DFT results

| compound | symmetry | theory | remark | result | experiment |
|---|---|---|---|---|---|
| cesium mercury fluoride (CsHgF4) | C2/c, #15 | HSE06 hybrid DFT | - | theoretical E_g (direct) 2.17 eV; theoretical SOC-corrected band gap 2.10 eV | - |
| thallium thulium yttrium sulfide (Tl3Tm2YS6) | C2/m, #12 | HSE06 hybrid DFT | 4f levels left out | theoretical E_g (direct) 2.52 eV; theoretical SOC-corrected band gap 1.80 eV; theoretical SOC-corrected minimum direct gap 2.30 eV | - |
| CsI | Fm-3m | HSE06 hybrid DFT | - | theoretical E_g (direct) 4.99 eV; theoretical SOC-corrected band gap 4.65 eV; theoretical SOC-corrected minimum direct gap 4.65 eV | CsI (B2 (CsCl type), Pm-3m): band gap = 6.4 eV (at zero pressure); CsI (Pm-3m): band gap = 6.2 eV |
| KAs4O6(N3) | P6/mmm, #191 | HSE06 hybrid DFT | - | theoretical E_g (direct) 4.45 eV; theoretical SOC-corrected band gap 4.11 eV | - |